First-principles data

VWO5 [I4mm], using the GeWO5 cell parameters; PBEsol; density of states within about 0.2 eV of the Fermi level 0.303 states/eV per atom
natrite (soda ash), under biaxial strain of +3.6% in the (100) plane; PBE; longest distance from Na to its first shell of neighbours 2.824 Å; strain normal to the (100) plane -2.046 %
Sr2HfTiO6 [Fm-3m]; PBE; electron effective mass 0.65 m_e
Na2BaMgPNO8 [P3], uniaxial [11-20] strain of +3.6%, laterally clamped; rev-vdW-DF2; electron effective mass 0.56 m_e
hexagonal niobium disilicide, under biaxial strain of -1.2% in the (0001) plane; r2SCAN; volume 14 Å³/atom [experiment: unstrained NbSi2 (P6222): volume = 14.60 Å³/atom (diffraction)]
B2NP [P3m1]; PBEsol; volume 9 Å³/atom
TiCuPtAl [P4mm]; PBEsol (remark: without LO-TO splitting); highest zone-center phonon 316 cm-1
Zn2SSe [Cm]; vdW-DF-cx; volume 21 Å³/atom